DFT results

When Pd₂SrP₂ (space group P4/mmm) is calculated with LDA, the volume per atom is 17 Å^3/atom. As measured, Pd2SrP2 (I4/mmm) has a volume of 17.48 Å³/atom (diffraction).
We ran vdW-DF3-opt1 on Zn₄BeSeTe₄ (space group Imm2) ((001) in-plane biaxial strain of +1.5%) and found that its calculated energy gap is 1.3 eV.
When ZnCdMgSe₃ (space group P3m1) is calculated with GGA-PBEsol, the hole effective mass (harmonic mean over directions) is 0.281 m_e, the G_VRH is 17.92 GPa, the E_VRH is 48.34 GPa, the C11 is 81.80 GPa and the C12 is 40.53 GPa.
When Co₄FeGe₃ (space group P4/mmm) is calculated with HSE, the magnetic moment is 1.0 μB/atom.
When ordered InP₀.₈Sb₀.₂ (space group I-4m2) is calculated with GFN1-xTB (tight binding) (remark: without LO-TO splitting), the maximum zone-center phonon frequency (no LO-TO splitting) is 344 cm-1.
When RbNaTe (space group F-43m) is calculated with PET-OMAD-S (machine-learned potential) (remark: without LO-TO splitting), the maximum zone-center phonon frequency (no LO-TO splitting) is 105 cm-1.
We ran mTASK on PtAs2O2 (space group R-3m) (at 3 GPa) and found that its calculated energy gap is 0.0 eV.
When B19 IrMo (space group Pmma) ([001] axis strained by -3%, remaining dimensions unchanged) is calculated with HSE (remark: without LO-TO splitting), the maximum zone-center phonon frequency (no LO-TO splitting) is 255 cm-1.
We ran HSE on HfNa₂TeO₆ (space group R-3) and found that its volume per atom is 12 Å^3/atom.
When ordered ZnS₀.₂₅Te₀.₇₅ (space group R3m) is calculated with PBE0, the calculated smallest direct gap is 2.033 eV.
We ran SevenNet-0 (machine-learned potential) on Al₂InScN₄ (space group P-4m2) (remark: without LO-TO splitting) and found that its maximum zone-center phonon frequency (no LO-TO splitting) is 704 cm-1.
We ran r²SCAN on LaYCu2 (space group Amm2) (on the lattice of LaYPd2) and found that its total EPC strength λ is 0.675 and its electron mean free path at 300 K is 3.068 nm.
When tin(II) bromide (space group C2/m) (at a pressure of 6 GPa) is calculated with GLLB-SC, the calculated energy gap is 2.0 eV. In the lab, SnBr2 (Pnma) at ambient pressure shows a band gap of 3.4 eV.
We ran HSE12 on Zn₄MoTi (space group F-43m) and found that its density of states N(E) averaged over approximately EF ± 0.2 eV is 0.346 states/eV per atom.
When NaAlS2 (space group I-42d) is calculated with GGA-PBEsol, the hole effective mass (harmonic mean over directions) is 0.737 m_e, the G_VRH is 11.80 GPa, the E_VRH is 31.91 GPa, the C11 is 81.87 GPa and the C12 is 28.92 GPa.
When GaInCu₂Se₄ (space group I-42m) is calculated with M08-HX, the calculated energy gap is 3.4 eV.
When HfCoP (space group P-6m2) is calculated with MS-B86bl, the density of states N(E) averaged over approximately EF ± 0.2 eV is 0.548 states/eV per atom and the average vF is 3.903 10⁵ m/s.
We ran r²SCAN on InNi₆Sb (space group P-6m2) and found that its density of states N(E) averaged over approximately EF ± 0.4 eV is 0.860 states/eV per atom, its frequency of the highest optical mode at Γ in the computed cell is 268.0 cm-1 and its formation energy referenced to the P63/mmc phases of Ni₃In and Ni₃Sb is -17.60 meV atom⁻¹.
When CuIr₃ (space group P4/mmm) is calculated with HSE, the ΔEf is 0.1 eV/atom.
We ran GGA-PBEsol on Ag₂MgSrBa₂ (space group I4/mmm) and found that its polycrystalline longitudinal elastic wave velocity vl is 2.876 km s⁻¹, its polycrystalline shear wave velocity is 1.580 km s⁻¹ and its Debye temperature from elastic constants is 163.7 K.
When sodium antimony disulfide (space group R3m) is calculated with PET-OMAD-S (machine-learned potential), the volume per atom is 23 Å^3/atom. When NaSbS2 (P-1) is measured, the volume is 23.95 Å³/atom (diffraction).
We ran GGA-PBEsol on PtPdTi₆ (space group Pm-3) ((110) in-plane biaxial strain of +1.5%) and found that its volume per atom is 16 Å^3/atom.
We ran optB86b-vdW on Cu₂Te₂S (space group C2/m) and found that its density of states N(E) averaged over approximately EF ± 0.2 eV is 0.450 states/eV per atom.
When Rh2In2Sn (space group P-3m1) (-1.5% biaxial strain in the (0001) plane) is calculated with HSEsol, the density of states N(E) averaged over approximately EF ± 0.2 eV is 0.312 states/eV per atom, the elastic strain energy is 7.309 meV atom⁻¹ and the mean biaxial stress (tension positive) is -4.184 GPa.